We ran HSE06 on Al2B3N4P (Cm) (remark: doubtful) and found that its theoretical widest gap near the Fermi level is 1.055 eV. We ran r²SCAN on a neutral vacancy on the oxygen sublattice in potassium orthomolybdate (No. 227) (periodic cell with 28 atoms) and found that its theoretical widest gap near the Fermi level is 2.805 eV and its theoretical gap between filled and empty levels is 1.954 eV. We ran LDA on ZnCdMg2S4 (No. 166) and found that its theoretical widest gap near the Fermi level is 1.095 eV and its theoretical gap between filled and empty levels is 1.095 eV. We ran PBE+D3(BJ) on arsenic on the selenium site in sphalerite-type cadmium(II) selenide (substituted fraction x = 1/16) and found that its theoretical widest gap near the Fermi level is 0.430 eV and its theoretical gap between filled and empty levels is 0.000 eV. Experimentally, undoped CdSe (zincblende, F-43m) has a band gap of 1.7 eV (300 K). When a neutral vacancy on the titanium sublattice (site 1 of 2) in BST 50/50 (No. 160) (periodic cell with 30 atoms) is calculated with B3LYP, the theoretical widest gap near the Fermi level is 2.001 eV, the theoretical gap between filled and empty levels is 0.000 eV, the net spin moment of the cell is 4 μB and the largest spin moment on one atom is 0.838 μB. Experiment gives Ba0.5Sr0.5TiO3 (alloy, Pm-3m) an optical gap of 3.05 eV (film, spin-coated at 5500 rpm on Si, annealed at 850 C, Tauc plot from reflectance). We ran r²SCANh on a neutral vacancy on the boron sublattice (site 2 of 2) in AlB5N6 (No. 157) (periodic cell with 36 atoms) and found that its theoretical widest gap near the Fermi level is 4.104 eV, its theoretical gap between filled and empty levels is 1.739 eV, its net spin moment of the cell is 3 μB and its largest spin moment on one atom is 0.542 μB. When carbon on the nitrogen site (site 1 of 6) in Al5GaN6 (No. 8) (doped with 5.56% carbon) is calculated with PBE, the theoretical widest gap near the Fermi level is 2.831 eV and the theoretical gap between filled and empty levels is 0.104 eV. We ran HSE06 on a neutral Te vacancy in α-GeTe (R3m) (32-atom cell) (remark: doubtful: the step to a band edge, which was taken from another method's bands, may not hold here) and found that its theoretical widest gap near the Fermi level is 0.769 eV and its theoretical gap between filled and empty levels is 0.769 eV. Experiment gives undoped GeTe (R3m) an optical gap of 0.5 eV. When V3Al3N8 (No. 146) is calculated with PBEsol, the theoretical widest gap near the Fermi level is 0.259 eV and the theoretical gap between filled and empty levels is 0.259 eV. We ran HSEsol on N substituting for O (site 5 of 5) in MgZn4O5 (Cm) (6.67% N) (remark: doubtful) and found that its theoretical widest gap near the Fermi level is 1.801 eV and its theoretical gap between filled and empty levels is 0.000 eV. Measurements on Zn0.8Mg0.2O (alloy, wurtzite, P63mc) find an optical gap of 3.75 eV (film, 300 K, nominal composition, Mg fraction 0.1725 by EDX, Tauc plot of absorption). We ran PBE0 on Se substituting for P (next to 1 Al and 3 In) in InAl2P2As (P3m1) (1 in 8) and found that its theoretical widest gap near the Fermi level is 1.847 eV and its theoretical gap between filled and empty levels is 0.000 eV. When silicon on the gallium site (site 1 of 4) in δ-gallium monoselenide (No. 186) (doped with 12.5% silicon) is calculated with HSE06+D3(BJ), the theoretical widest gap near the Fermi level is 0.296 eV and the theoretical gap between filled and empty levels is 0.000 eV. Experimentally, GaSe (P63mc) has a band gap of 2.3 eV (film, 3 layers, 77 K, scanning tunnelling spectroscopy). We ran LDA on a neutral vacancy on the arsenic sublattice (site 2 of 5) in ordered Ga0.8Al0.2As (No. 8) (periodic cell with 30 atoms) and found that its theoretical widest gap near the Fermi level is 0.435 eV and its theoretical gap between filled and empty levels is 0.000 eV. Experiment gives Ga0.8Al0.2As (alloy, F-43m) a band gap of 1.76 eV (film, low temperature, -400 mV bias, photocurrent onset). We ran HSE06 on neutral interstitial oxygen in B6PN5 (No. 157) (periodic cell with 36 atoms) and found that its theoretical widest gap near the Fermi level is 3.593 eV and its theoretical gap between filled and empty levels is 3.593 eV. We ran MS2 on HfSnS4 (Imma) and found that its theoretical widest gap near the Fermi level is 0.670 eV and its theoretical gap between filled and empty levels is 0.670 eV. When BiLaO3 (No. 161) is calculated with PBEsol, the theoretical widest gap near the Fermi level is 3.195 eV and the theoretical gap between filled and empty levels is 3.195 eV.